Computed values

rhombohedral YOF, initialized in the C2/m phase; WC; computed E_gap: 4.93 eV [measured: band gap 7.2 eV (powder)]
CoNi2Cu3Sn2 (space group Pm), -3% uniaxial strain along [100]; r2SCAN meta-GGA; computed E_gap: 0.00 eV
ZrPtSe4 (space group P2/m, No. 10), uniaxial strain ∥ [100]: +1.5%; rev-vdW-DF2; computed E_gap: 0.00 eV
FeB-type YNi, applied [010]–[001] shear of +2.25%; DFT (PBE); computed E_gap: 0.00 eV
InGa5Sb6 (space group R3, No. 146); DFT (PBEsol); computed E_gap: 0.00 eV
K4AlTaCl12 (space group R-3m, No. 166); rSCAN; computed E_gap: 1.62 eV
MgZn5O6 (space group Cm, No. 8); optB88-vdW; computed E_gap: 1.10 eV
Ge2SbGaS5 (space group P3m1, No. 156); vdW-DF-C09 (remark: doubtful: the gap is so narrow that the bands may be crossed or inverted); computed E_gap: 0.09 eV
rutile GeO2 (space group P42/mnm); DFT (PBE); computed E_gap: 1.72 eV [measured: band gap 4.6 eV (rutile, single crystal, spectroscopic ellipsometry)]
In2GaAl3N6 (space group Cm, No. 8), +1.6% [010] uniaxial strain, lateral dimensions fixed; DFT (PBEsol); computed E_gap: 1.37 eV
Na3As-type Rb3As; PBEsol+D3; computed E_gap: 0.00 eV
GeSi5C6 (space group P3m1), on the lattice of SnSi5C6; HSE06@PBE; computed E_gap: 2.69 eV
CsPbBr3 (space group Pm-3m), on the lattice of CsPbI3; LAK; computed E_gap: 2.77 eV
K2SnAs2 (space group Ibam, No. 72); PBEsol+D3(BJ); computed E_gap: 0.81 eV
trigonal Ge2Sb2Te5, -2.4% biaxial strain parallel to (0001); LDA+SOC (remark: doubtful: the gap is so narrow that the bands may be crossed or inverted); computed E_gap: 0.09 eV [measured: unstrained Ge2Sb2Te5 (hexagonal, P-3m1): optical gap 0.5 eV]
ordered GeS0.5Se0.5 (space group Pm, No. 6), +3% (001) biaxial strain, out-of-plane dimension fixed; HSE06@PBE; computed E_gap: 1.72 eV [measured: unstrained GeS0.5Se0.5 (alloy, Pnma): band gap 1.28 eV (optical absorption)]
Se5S (space group P1), -2% uniaxial strain along [001]; r2SCAN+D3(BJ); computed E_gap: 1.28 eV
cubic LaAlO3; GW (G0W0@PBE); computed E_gap: 4.68 eV [measured: LaAlO3 (amorphous): band gap 5.6 eV]
CaMgCo2Al8 (space group Cmmm, No. 65), +2% biaxial strain parallel to (001); DFT (PBEsol); computed E_gap: 0.00 eV
PbV2O6 (space group C2/m, No. 12), +1.5% biaxial strain parallel to (001); r2SCAN+rVV10; computed E_gap: 2.30 eV [measured: unstrained PbV2O6 (Pnma): band gap 2.6 eV]
ZrAg2 (space group I4/mmm); r2SCAN meta-GGA; computed E_gap: 0.00 eV
NbRu (space group P4/mmm), at 20 GPa; vdW-DF-C09; computed E_gap: 0.00 eV
wurtzite AlAs (space group P6_3mc, No. 186); revPBE; computed E_gap: 1.75 eV [measured: AlAs (F-43m): band gap 2.17 eV (indirect, approximate)]
InB3Sb4 (space group Pm, No. 6); DFT (PBE); computed E_gap: 0.00 eV